How well do first-principles methods describe C6H7N3OS (P-1)?

Volume: calculated: r²SCAN+rVV10 9.27 Å³/atom | lab: 9.78 Å³/atom (123 K, diffraction)